Computed values

compound & space group & case & method & remark & magnetic moment [μB per atom] & measured \\
\hline
La2FeGaO6 & R-3, No. 148 & - & PBEsol & - & 0.5 & - \\
FeCoF4 & Cmmm, No. 65 & - & SCAN & - & 0.2 & - \\
CaMn2Sb2 & P-3m1, No. 164 & pressure: 6 GPa & PBEsol & - & 0.0 & - \\
LaGdV2O6 & P4/mmm, No. 123 & - & r2SCAN & not the ground state; doubtful & 1.1 & - \\
TaMoCo6 & P4/mmm, No. 123 & +4.5% (001) biaxial strain & LDA & - & 0.2 & - \\
MnGeO3 ilmenite & - & under uniaxial strain of -2.4% in the [0001] direction & HSE06 & - & 0.0 & - \\
SrMn2As2 & P-3m1 & spins ferromagnetic & LDA & - & 0.8 & - \\
Fe7Co5Ni2 & P2/m, No. 10 & under uniaxial strain of +1% in the [001] direction & PBEsol & - & 2.1 & - \\
BaMnS3 & P6_3/mmc, No. 194 & ferromagnetic (0001) planes stacked antiferromagnetically & PBEsol & - & 0.0 & - \\
Cs6CoZnCl10 & I-42m, No. 121 & pressure: 4.5 GPa & PBEsol & - & 0.2 & - \\
AlVAs2I2 & Cm & - & LDA & - & 0.1 & - \\
Co2PtNi & Cmmm, No. 65 & - & PBE & - & 1.1 & - \\
Cr3PbP & P-42_1m, No. 113 & lattice fixed to that of Cr3SnP & r²SCAN+rVV10 & doubtful & 0.2 & - \\
BiVS4 & P-6m2 & spins alternating (0001) planes & PBE & - & 0.0 & - \\
HfWTi2O8 & P-4m2 & +2% biaxial strain in the (110) plane & PBEsol & - & 0.1 & - \\
Fe3Pt3PdNi5 & Pm, No. 6 & +1.5% strain along [100], no Poisson relaxation & PBE & - & 1.2 & - \\
RuNi2Cd & Fm-3m, No. 225 & - & RPBE & - & 0.7 & - \\
Ta4Cr2B & Fd-3m & - & PBE & - & 0.0 & - \\
Cs2TlMnF6 & Fm-3m & - & LDA & - & 0.4 & - \\
Fe5B2P & I4/mcm, No. 140 & +1.5% (001) biaxial strain & PBEsol & - & 1.0 & Fe5B2P (I4/mcm): net moment 1.07 μB/atom (with about 12% of the phosphorus replaced by boron, at 2 K, by magnetometry, on a single crystal) \\
MnVBi2 & P-3m1, No. 164 & - & LDA & - & 1.2 & - \\
Fe3ScC & Pm-3m & on the lattice of Fe3AlC & LDA & - & 0.0 & - \\
corundum-type Cr2O3 & - & under uniaxial strain of -2.25% in the [0001] direction & LDA & - & 0.0 & - \\
HfVO4 & Pmc21 & -0.5% uniaxial strain along [001] & r2SCAN & - & 0.2 & - \\
MnOsAl4 & P4/mmm, No. 123 & - & PBE & - & 0.3 & - \\
titanite-type MnSi2O5 & - & FM spin arrangement & PBE0 & - & 0.6 & - \\
Fe4N & P-43m & - & LDA & - & 1.3 & Fe4N (Pm-3m): saturation moment per atom 1.8 μB (approximate, magnetometer) \\
L12 MnPt3 & Pm-3m & - & PBEsol & - & 1.0 & saturation moment per atom 1.03 μB (Cu3Au type, 77 K) \\
Ta3Co8Al & R3m, No. 160 & pressure: 15 GPa & PW91 & doubtful: the result may have an error that comes from the set-up or the analysis & 0.0 & - \\
Li4BaEu2Pb8 & C2/m & - & PBE+U & - & 0.9 & - \\
Fe5B2Si & I4/mcm, No. 140 & - & PBEsol & - & 1.0 & saturation moment per atom 1.169 μB (tetragonal Cr5B3-type, powder, 10 K, M(H) magnetisation) \\
CrMnO4 & Cmcm, No. 63 & - & PBE+U & - & 0.8 & Mn0.5Cr0.5O2 (alloy, orthorhombically distorted rutile, CaCl2 type, Pnnm): saturation moment per atom 0.107 μB \\